Q: What does PBE give for the (112̄0) surface of trigonal LiBSe₂ in P3m1 (thickness t = 3.5 Å) (remark: doubtful: it includes the strain energy of another functional's geometry)?
A: The γ_surf is -0.25 J/m2.

Q: What does PBEsol give for the (010) surface of monoclinic Al₃PAsSb in Cm (thickness t = 6.1 Å)?
A: The theoretical bandgap is 0.15 eV.

Task: estimate the PBE result for the (110) surface of Nb4V2C3 in C2/m (6.0 Å film).
Answer: mean distance to the closest neighbouring atom 2.061 Å, geometric slab thickness excluding atomic radii 5.248 Å and shortest interatomic contact 1.985 Å

Task: estimate the SevenNet-l3i5 (machine-learned potential) result for a substitutional Hf impurity at the Ta site (3-fold site) in rhombohedral Nb₂Ta₂C₃ in R3m (1/8 substitution).
Answer: energy of substitution -0.45 eV

Q: What does LDA give for a freestanding sheet of monoclinic nickel phosphorus trisulfide in C2/m (1-layer) (remark: not the ground state)?
A: The maximum local spin moment is 1.026 μ_B.

Q: What does PBEsol give for the (110) surface of cubic YAg in Pm3̄m (thickness t = 7.6 Å)?
A: The γ_surf is 1.14 J/m2.

Q: What does r2SCAN give for the (100) surface of tetragonal Na₃K₂Cl₅ in I4/mmm (thickness t = 6.3 Å)?
A: The γ_surf is 0.30 J/m2.

Task: estimate the r2SCAN result for a substitutional As impurity at the Si site (site 1 of 3) in monoclinic Ge₇Si₃ in Cm (1/9 substitution) (remark: doubtful: it includes the strain energy of another functional's geometry).
Answer: energy of substitution 0.68 eV

Q: What does PBE give for the (001) surface of monoclinic Co₂GeSi in P2₁ (thickness t = 13.5 Å) (remark: doubtful: it includes the strain energy of another functional's geometry)?
A: The γ_surf is 1.77 J/m2.

Q: What does WC give for a (112̄0) surface slab of AlInP₂ (~8 Å slab cut parallel to the {110} planes of the cubic parent structure)?
A: The electron affinity is 4.12 eV.

Q: What does WC give for Al substituting for Hg (4-fold site) in PbHg2Zn3Se6 in Cm (1 in 6)?
A: The theoretical maximum gap around the Fermi energy is 1.185 eV and the theoretical HOMO-LUMO energy gap ΔEHL is 0.000 eV.

Q: What does r2SCAN+rVV10 give for the (112̄0) surface of hexagonal Ca₃S₂Se in P6̄m2 (thickness t = 10.0 Å)?
A: The electron affinity is 2.24 eV.

Task: estimate the BLYP result for the (110) surface of D03 triiron silicide (thickness t = 3.9 Å).
Answer: net magnetic moment μ 1.65 μB per atom

Q: What does MACE-MPA-0 (machine-learned potential) give for In2ScAlO6 in Cm?
A: The formation energy from the elements is -2.45 eV per atom.

Q: What does rev-vdW-DF2 give for a freestanding sheet of orthorhombic MoWS₄ in Pmma (1-layer)?
A: The mean distance to the closest neighbouring atom is 2.410 Å, the thickness between the outermost atoms is 3.145 Å, the lattice parameter a is 3.167 Å and the lattice parameter b is 5.487 Å.

Q: What does HSE06@PBE give for the (112̄0) surface of trigonal AlInN₂ in P3m1 (thickness t = 8.3 Å)?
A: The theoretical smallest direct gap is 2.110 eV.
In experiments on Al0.5In0.5N (alloy, wurtzite, P63mc), the optical gap is 2.56 eV (film, sputtered on sapphire, degenerate n-type 10^20-10^21 cm-3, Burstein-Moss shifted).

Task: estimate the r2SCAN result for the (112̄0) surface of rhombohedral Ge₄Si₃C in R3m (thickness t = 3.7 Å).
Answer: γ_surf 0.65 J/m2

Q: What does PBE give for Nb substituting for W in WSBr in F-43m (1 in 8) (remark: doubtful)?
A: The net μ_spin per cell is 1 μ_B and the maximum local spin moment is 0.196 μ_B.

Task: estimate the PBEsol result for the (100) surface of tetragonal Ga₅P₂As₂Sb in I4̄m2 (thickness t = 6.0 Å).
Answer: γ_surf 0.74 J/m2

Q: What does PBE give for P substituting for S in CdZnSeS in Pmm2 (1 in 8)?
A: The energy of substitution is 2.10 eV.

Task: estimate the SevenNet-l3i5 (machine-learned potential) result for a neutral Ni interstitial in orthorhombic NiCoTi₂Si₈ in Cmmm (24-atom supercell, referenced to the pure elements) (remark: doubtful: it relaxed to a cell whose proportions differ from the given one's by over 8%).
Answer: defect formation energy -0.32 eV

Q: What does PBE give for the (112̄0) surface of hexagonal TiIn₂MgN₄ in P6̄m2 (thickness t = 3.5 Å) (remark: doubtful: it includes the strain energy of another functional's geometry)?
A: The γ_surf is 1.35 J/m2.

Q: What does LDA give for the (100) surface of VMoC in I-4m2 (4.2 Å film) (remark: doubtful: it includes the strain energy of another functional's geometry)?
A: The γ_surf is 2.61 J/m2.

Task: estimate the PBEsol result for zinc-blende aluminum antimonide (remark: doubtful).
Answer: atomic volume 29.3 Å^3/atom
Measurements on it find a volume of 28.86 Å³/atom (diffraction).

Q: What does LDA give for a sheet of BAs in P63/mmc (1 layer)?
A: The formation energy from the elements is 0.49 eV per atom.

Task: estimate the RPBE result for a neutral H interstitial in half-Heusler ZrCoSb in F-43m (24-atom cell, from the pure elements) (remark: doubtful: it includes the strain energy of another functional's geometry).
Answer: defect formation energy 1.43 eV

Task: estimate the r2SCAN result for the neutral As vacancy (6-fold site) in monoclinic tungsten diarsenide in C2/m (periodic cell with 36 atoms).
Answer: N(E) within ~0.4 eV of EF 0.447 states/eV per atom

Q: What does PBE give for a substitutional Zr impurity at the Nb site (site 2 of 4) in monoclinic Nb₃TaSb₄ in Cm (1/12 substitution)?
A: The energy of substitution is -0.91 eV.

Q: What does HSE06@PBE give for trigonal ZrHfS₄ in P3̄m1?
A: The theoretical maximum gap around the Fermi energy is 1.870 eV and the theoretical HOMO-LUMO energy gap ΔEHL is 1.870 eV.

Q: What does r2SCAN0 give for GaAlBiAs in I212121 (remark: doubtful: it includes the strain energy of another functional's geometry)?
A: The GaAlBi₂–GaAlAs₂ mixing energy (P4̄m2 endmembers as reference) is 35.50 meV atom⁻¹.

Q: What does PBEsol give for the (010) surface of orthorhombic TaYSi₂ in Pmc2₁ (thickness t = 15.9 Å)?
A: The work function φ is 3.28 eV.

Q: What does PBEsol give for trigonal Si₅GeC₆ in P31m?
A: The GeC–SiC mixing energy (P6̄m2 endmembers as reference) is -0.171 meV atom⁻¹.